With DFT-LDA, we obtain for MoW2O9 (P4/mmm, #123) (external pressure of 4 GPa) a volume per atom of 13 Å³/atom. With HSEsol, we obtain for Cd2SeTe (P-4m2, #115) a calculated E_g (direct) of 1.265 eV. With EAM (force field), we obtain for NiCo5Fe6 (Pmmm, #47) (+1.6% [010] uniaxial strain) a volume per atom of 11 Å³/atom. Calculations on ZrHfSe4 (P-4m2, #115) with WC yield a volume per atom of 23 Å³/atom. With AM05, we obtain for Ni2Pd3IrFe2 (Pmmm, #47) a density of states within about 0.2 eV of the Fermi energy of 0.843 states/eV per atom, a spin polarization near the Fermi level of -27.94 % and a largest local spin magnetic moment μ_spin of 3.093 Bohr magnetons. Calculations on AuZn3 (Pm-3m) with GGA-PBE yield a volume per atom of 16 Å³/atom. As measured, AuZn3 (Pm-3n) has a volume of 15.43 Å³/atom (diffraction). Calculations on a freestanding sheet of PbSe (isotropic in-plane strain of +1%) with DFT-LDA yield a directionally averaged hole effective mass (harmonic mean) of 0.108 m_0, a strain energy per atom of 2.525 meV atom⁻¹ and a mean in-plane stress (σ_xx + σ_yy)/2 (negative in compression) of 0.859 N/m. With GGA-PBEsol, we obtain for Zr2Hf3N5 (C2/m, #12) (ε_biax = +1.5% in the (001) plane) a density of states within about 0.2 eV of the Fermi energy of 0.338 states/eV per atom. Calculations on TaLa2SbO8 (Cm, #8) ((010) biaxial strain, ε_∥ = +2%, ε_⊥ = 0) with HSE06+D3(BJ) (remark: doubtful: it includes the strain energy of another functional's geometry) yield a strain energy per atom of 17.82 meV atom⁻¹. Calculations on NiFe6Ca3B2 (R-3m, #166) with GGA-PBE yield a heat of formation of 0.0 eV/atom. With GGA-PBEsol, we obtain for half-Heusler NiHfSi a CBM effective mass of 0.60 m_0. Calculations on GaScN2 (P3m1, #156) with MACE-MPA-0 (machine-learned potential) yield a volume per atom of 13 Å³/atom. Calculations on InGa4Sb5 (R3m) with r2SCAN+rVV10 (remark: doubtful: it includes the strain energy of another functional's geometry) yield a heat of formation of -0.2 eV/atom. Calculations on CdGeO2Cl2 (Pmm2) with DFT-LDA yield a heat of formation of -1.3 eV/atom. With GGA-PBEsol, we obtain for InMn3C (Pm-3m, #221) (at the lattice parameters of Ti3InC) a mean NN distance of 2.274 angstrom and a mean Mn-site bond distance (CN = 2) of 2.100 angstrom. Calculations on GeSi3O8 (C2/m, #12) with LDA+U yield a calculated E_gap of 3.5 eV. Calculations on rock-salt SrTe (+2% [111] uniaxial strain) with GGA-PBE (remark: without LO-TO splitting) yield a maximum zone-center phonon frequency (no LO-TO splitting) of 110 1/cm. Calculations on WMoS2Te2 (P-6m2, #187) (ε_biax = -0.75% in the (0001) plane) with PBE+D3(BJ) yield a wavenumber of the lowest-lying optical phonon at the Brillouin zone centre (negative if imaginary) of 29.98 1/cm. With PBE+U, we obtain for VFeBiO5 (P-1, #2) a largest local spin magnetic moment μ_spin of 3.740 Bohr magnetons. With PET-OMAD-S+D3(BJ) (machine-learned potential), we obtain for Al2TeSe (R3m, #160) (remark: without LO-TO splitting) a maximum zone-center phonon frequency (no LO-TO splitting) of 444 1/cm. With GW (G0W0@PBE), we obtain for GeO (P4/nmm, #129) (external pressure of 1.5 GPa) a calculated E_gap of 1.2 eV. With PBE+U, we obtain for NiSe (R-3m, #166) a largest local spin magnetic moment μ_spin of 1.514 Bohr magnetons. Calculations on MoTi (Cmmm, #65) with LAK yield a density of states within about 0.2 eV of the Fermi energy of 1.170 states/eV per atom and an avg. Fermi velocity v_F of 4.277 10⁵ m/s. With GGA-PBE, we obtain for NbMo2Ge6 (C222, #21) a volume per atom of 16 Å³/atom.